Calculated properties

| Formula | Symmetry | System | Functional | Remark | Result | experiment |
|---|---|---|---|---|---|---|
| WTa4C5(100) | C2/m, monoclinic | slab thickness = 4.5 Å | r2SCAN | - | work function 4.4 eV | - |
| Mo5Ta2(0001) | R-3m, rhombohedral | slab thickness = 12.8 Å | r2SCAN+SOC | - | density of states within about 0.2 eV of the Fermi level 0.559 states/eV per atom | - |
| Al3Zr2(110) | P4/m, tetragonal | slab thickness = 9.4 Å | HSE06 | - | computed band gap 0.0 eV | - |
| Pd3Au4AgSn8 | P-3m1 | Zn substituting for Sn (site 4 of 4), 1 in 24 | BEEF-vdW | - | density of states within about 0.4 eV of the Fermi level 0.384 states/eV per atom | - |
| ordered Cs0.5Li0.5I(100) | P4/nmm, tetragonal | slab thickness = 11.0 Å | rev-vdW-DF2 | - | electron affinity 2.1 eV | - |
| ZnZr2O | Cmcm, orthorhombic | - | PBEsol | - | volume 15 Å³ per atom | - |
| HfAs | Cmcm, orthorhombic | - | r2SCAN+SOC | doubtful: it includes the strain energy of another functional's geometry | energy of formation -1.1 eV per atom | - |
| Cu2AgCo(11-20) | R3m, rhombohedral | slab thickness = 5.2 Å | PBEsol | - | net moment 0.4 μB per atom | - |
| wurtzite BP | P63mc, hexagonal | - | HSE06 | - | computed widest gap near the Fermi level 1.722 eV; computed gap between filled and empty levels 1.722 eV | BP (zinc blende, F-43m): band gap = 2.0 eV |
| Ca4Sr3 | I4/mmm, tetragonal | - | PBEsol | - | lowest optical phonon at the zone centre (negative if imaginary) 51.73 cm⁻¹ | - |
| Ni4PtCo2(010) | Imm2, orthorhombic | slab thickness = 3.5 Å | AM05 | - | net moment 1.0 μB per atom | - |
| wurtz-stannite CdAg2SiS4 | - | - | HSE06 | - | computed widest gap near the Fermi level 2.238 eV; computed gap between filled and empty levels 2.238 eV | band gap = 2.56 eV (powder, diffuse reflectance) |
| B5P3AsSb | R3m, rhombohedral | point defect Ge_P (site 3 of 3), substitution level 1/12 | r2SCAN | - | substitution energy 1.5 eV | - |
| CdAuKS2 | P2/c, monoclinic | - | PBEsol | - | energy of formation -0.7 eV per atom | - |
| SnIn2Ag8(110) | C2/m, monoclinic | slab thickness = 8.1 Å | r2SCAN+D3(BJ) | - | surface energy 1.2 J/m² | - |
| CsNiBr3 | P63/mmc | neutral H interstitial, 30-atom cell | PBEsol | - | net spin moment of the cell 11 μB; largest spin moment on one atom 1.369 μB | - |